Computed values

## Mn3Ti2O8 (C2/m)
r2SCAN results
theoretical band gap: 0.9 eV

## CsMnO(TeO3) (C2/m)
r2SCAN+U results
magnetization M: 0.0 μB/atom

## MnFe3As4 (Pm)
r2SCAN results
mean atomic volume: 15 A^3/atom

## YRhSi (I4_1md)
r2SCAN results
theoretical band gap: 0.0 eV

## Cu9O8 (P2/m)
r2SCAN results
remark: the magnetic order is undecided
magnetization M: 0.0 μB/atom

## Mg3OsH6 (Cmc21)
HSE06 results
theoretical band gap: 2.1 eV

## MgCd (Pmma)
r2SCAN results
mean atomic volume: 21 A^3/atom
measured: volume = 21.31 Å³/atom (diffraction)

## NiV3S6 (C2/c)
r2SCAN results
formation energy: -1.0 eV per atom

## Fe3AuB2 (P6/mmm)
r2SCAN results
magnetization M: 0.0 μB/atom

## LiVF3 (R3c)
r2SCAN results
magnetization M: 0.6 μB/atom

## CsRb2KS4 (P31m)
derived from G₀W₀@HSE06 results
G0W0 correction to the HSE06 band gap: 1.60 eV

## cadmium antimonide (Pbca)
r2SCAN+rVV10 results
magnetization M: 0.0 μB/atom

## Cs2(PF6)I (P312)
r2SCANh results
mean atomic volume: 33 A^3/atom

## cesium tin chloride (R-3)
PBE results
magnetization M: 0.0 μB/atom

## U4SeS (P-6m2)
r2SCAN results
ρ: 14.48 g cm⁻³
energy relative to competing phases: 25 meV per atom
crystal binding energy relative to isolated atoms: 5.60 eV per atom
D(E_F): 1.40 per eV per atom

## SiHS (I4_1)
r2SCAN results
mean atomic volume: 23 A^3/atom

## rhombohedral aluminum fluoride
HSE06 results
theoretical band gap: 10.2 eV
measured: band gap = 11.0 eV (approximate value)

## HfTaV4 (F-43m)
PBE results
formation energy: 0.0 eV per atom

## Dy5Pd2Bi (I4/mcm)
PBE results
ρ: 9.74 g cm⁻³
energy relative to competing phases: 2 meV per atom
D(E_F): 0.83 per eV per atom

## Li4Pt3O8 (C2/m)
r2SCAN results
mean atomic volume: 10 A^3/atom

## cubic Laves phase YbIr2
r2SCAN results
magnetization M: 0.0 μB/atom

## VBeAl2 (P4/nmm)
PBE results
ρ: 3.59 g cm⁻³
crystal binding energy relative to isolated atoms: 4.13 eV per atom
D(E_F): 0.64 per eV per atom

## HfNiB2 (Pnma)
r2SCAN results
mean atomic volume: 10 A^3/atom

## CrB3O6 (P63/mmc)
r2SCAN+U results
mean atomic volume: 12 A^3/atom

## YPd2Bi (Fm-3m), compare: mixture
LDA results
LDA equilibrium volume: 19.36 A^3/atom
LDA-calculated formation enthalpy ΔH_f at 0 K: -0.767 eV per atom

## K2CoO3 (Cmcm)
r2SCAN results
ρ: 2.86 g cm⁻³
crystal binding energy relative to isolated atoms: 3.96 eV per atom

## AgWF7 (R3)
r2SCAN+rVV10 results
mean atomic volume: 12 A^3/atom

## Pd5Cl14 (P-1)
r2SCAN+rVV10 results
mean atomic volume: 23 A^3/atom

## RbCuHfS3 (Cmcm)
r2SCAN results
magnetization M: 0.0 μB/atom

## Hg2CdZnTe4 (I-42m)
r2SCAN with spin-orbit coupling results
r2SCAN spin splitting at the valence band maximum: 1 meV
valence-band-edge Rashba constant calculated with r²SCAN: 0.29 eV Å
CBM spin splitting (r2SCAN): 0.000 meV
Rashba parameter at the conduction band minimum (r2SCAN): 0.18 eV Å
proportion of conduction band edge spin polarization along one axis, r2SCAN meta-GGA: 50 %

## Li4CuZnO4 (Pmm2)
r2SCAN results
energy of the lowest non-ferromagnetic order relative to the ferromagnetic state: -2 meV per magnetic atom

## AcPtSb (F-43m)
HSE06 results
theoretical band gap: 0.0 eV